DFT results

PdAl4 [Ccce] by GGA-PBEsol -> atomic volume 17.2 Å^3/atom
silver(I) nitrate (AgNO3) [No. 167] by GGA-PBEsol -> atomic volume 9.1 Å^3/atom; vs measured: AgNO3 (Pbca): volume 12.97 Å³/atom (diffraction)
TaW [Cmmm], +2% uniaxial strain along [010] by EAM (force field) -> atomic volume 16.9 Å^3/atom
Ge4SnTe5 [No. 160] by rSCAN -> atomic volume 29.2 Å^3/atom
cubic BaZrO3 [Pm-3m] by GGA-PBE -> atomic volume 15.1 Å^3/atom; vs measured: volume 14.73 Å³/atom (diffraction)
Ag6CrGeS8 [No. 6] by GGA-PBEsol -> atomic volume 21.1 Å^3/atom
NbP2Ta [No. 44], +1% uniaxial strain along [100] by r²SCAN -> atomic volume 15.9 Å^3/atom
GePt3Si2Ti3 [No. 174] by GGA-PBEsol -> atomic volume 14.8 Å^3/atom
Li2NbO6Ta [No. 5] by GGA-PBEsol -> atomic volume 11.9 Å^3/atom
InN5Sc4 [No. 166], -1.5% uniaxial strain along [11-20] by r²SCAN -> atomic volume 11.6 Å^3/atom
SiSn7 [No. 215] by PET-MAD-S 1.6 (machine-learned potential) -> atomic volume 33.3 Å^3/atom
CGeSn2 [No. 115], at 1.5 GPa by r²SCAN -> atomic volume 21.5 Å^3/atom
Ag2NiSn [No. 25] by SevenNet-l3i5 (machine-learned potential) -> atomic volume 17.1 Å^3/atom
Al2AsSb [No. 115] by rSCAN -> atomic volume 26.0 Å^3/atom
MgIn2Se4 [Fd-3m] by LDA -> atomic volume 25.5 Å^3/atom
SSeV [No. 187], no spin by PBE+D3(BJ) -> atomic volume 17.6 Å^3/atom